First-principles data

At the r2SCAN level, AlHf3P (space group Cmcm) shows a theoretical band gap of 0.00 eV.
At the HSE06 level, Sn3W2Se10 (space group C2/m) shows a theoretical band gap of 0.00 eV.
According to PET-MAD-S 1.6 (machine-learned potential), PbMgSeTe (space group Pmm2) has a volume of 31.0 Å³ per atom.
At the MACE-MPA-0 (machine-learned potential) level, Mo2Cr4Ti (space group R-3m) shows a formation energy of 0.01 eV per atom.
At the r2SCAN level, SnGe3S2Te2 (space group R-3m) shows a formation energy of -0.11 eV per atom.
At the rVV10 level, C12H12O4 (space group C2/m) (P = 3 GPa) shows a lowest optical phonon at the zone centre (negative if imaginary) of 33.77 cm⁻¹.
At the WC level, HgGeH6 (space group Fm-3m) shows a lowest optical phonon at the zone centre (negative if imaginary) of 178.1 cm⁻¹.
At the PBEsol level, CoCuAl2 (space group P4/mmm) shows a volume of 12.1 Å³ per atom.
At the PBEsol level, ReTi4Se8 (space group C2/m) shows a mean distance from the Re site to its 6 nearest neighbours of 2.491 Å.
According to N12, PdS2F6 (space group P-1) (remark: doubtful: it includes the strain energy of another functional's geometry) has a formation energy of -1.25 eV per atom.
At the v2-sregTM level, In5FeYb (space group P4/mmm) (remark: not the ground state; 4f moments left out) shows a density of states within about 0.2 eV of the Fermi level of 0.535 states/eV per atom, a spin polarisation near the Fermi level of -30.27 % and a largest spin moment on one atom of 2.115 μB.
At the r2SCAN+D3(BJ) level, C4F12O5Sb2 (space group C2/c) (P = 1 GPa) (remark: without LO-TO splitting) shows a highest zone-center phonon of 1663 cm⁻¹.
At the mBEEF level, Nb6Ta2Ti (space group P-31m) shows a density of states within about 0.2 eV of the Fermi level of 1.359 states/eV per atom.
At the r2SCAN level, NiCo5Ru2 (space group I4/mmm) shows a magnetic moment of 1.55 μB per atom.
At the HSE06+D3 level, GeBiSe3 (space group R-3) shows a volume of 28.5 Å³ per atom.
According to PET-OMat-S (machine-learned potential), NbTi3Si2 (space group Cmmm) has a formation energy of -0.67 eV per atom.
According to PBEsol+DMFT, NiMg2CaSe4 (space group Fmmm) has a theoretical band gap of 0.00 eV.
According to r2SCAN+rVV10, PtMo2VSe8 (space group P2/m) has a volume of 21.1 Å³ per atom.
According to HSE06+D3(BJ), Sb2AsS2 (space group C2/m) (remark: doubtful: it includes the strain energy of another functional's geometry) has a formation energy of -0.25 eV per atom.
At the MS1 level, C6H12N3OP (space group R3m) (P = 8 GPa) shows a hole mass (harmonic mean over directions) of 1.866 m_e.
At the GAM level, UCs2S4 (space group I4/mmm) shows a formation energy of -1.16 eV per atom.
According to evGW0@r2SCAN, Ga3InBP5 (space group R3m) (-2.25% (11-20) biaxial strain) (remark: doubtful: the result may owe much to the strain of another method's geometry) has a theoretical smallest direct gap of 0.854 eV.
At the r2SCAN+rVV10 level, CuHfGe (space group P63/mmc) shows a formation energy of -0.50 eV per atom.
According to PBEsol, IrCo3Ti4P4 (space group P-43m) has a volume of 13.8 Å³ per atom.
At the PBEsol level, FeSe2I (space group C2/m) shows a magnetic moment of 0.00 μB per atom.
According to SevenNet-l3i5 (machine-learned potential), C40 CrSi2 (-1% [0001] uniaxial strain) (remark: without LO-TO splitting) has a highest zone-center phonon of 402 cm⁻¹. Measurements on unstrained CrSi2 (P6422) find a highest zone-centre phonon of 456 cm⁻¹ (single crystal, 295 K, circularly polarised Raman).
At the rev-vdW-DF2 level, PtSn2VTe8 (space group P3m1) shows a volume of 28.4 Å³ per atom.
According to LDA, AlCaCl6 (space group Fm-3m) has a formation energy of -1.77 eV per atom.
According to r2SCAN, Pd10Mn (space group C2/m) has a theoretical band gap of 0.00 eV.
According to rVV10, C10H8Br2Cl2N2Pt (space group P-1) has a lowest optical phonon at the zone centre (negative if imaginary) of 39.96 cm⁻¹.
According to r2SCAN+rVV10, PtSnSe3 (space group C2/m) has a mean distance from the Pt site to its 4 nearest neighbours of 2.462 Å.
At the OFR2 level, AuCu5Co4Hf6 (space group Amm2) (P = 12 GPa) shows a density of states within about 0.4 eV of the Fermi level of 0.693 states/eV per atom.